First-principles data

crystal  space group  system  functional  cell volume per atom [Å^3/atom]  experiment
L12 FeNi3  Pm-3m  -2% biaxial strain in the (001) plane  CHGNet 0.3.0 (machine-learned potential)  11  unstrained FeNi3 (Pm-3m): volume = 11.14 Å³/atom (diffraction)
TaSnPt$_2$Se$_8$ (tantalum tin platinum selenide)  P2/m  -  rev-vdW-DF2  23  -
W-Mo compound WMo  C2/m  uniaxial [010] strain of +1.5%  EAM (force field)  16  -
Cu$_2$In$_2$SnSb (copper indium tin antimonide)  P$\bar{4}$m2  -  MACE-MPA-0 (machine-learned potential)  23  -
Ca-Cu compound CaCu$_5$  P6/mmm  -  RPBE  16  -
WMoO6  P4mm  -  DFT (PBEsol)  14  -
PbZrO3  P4mm  +2.4% biaxial strain in the (100) plane  r2SCAN meta-GGA  15  unstrained PbZrO3 (Pbam): volume = 14.25 Å³/atom (300 K, diffraction)
Hf$_3$TiO$_8$ (hafnium titanium oxide)  C222  +1% equibiaxial strain in (001)  MACE-MPA-0+D3(BJ) (machine-learned potential)  14  -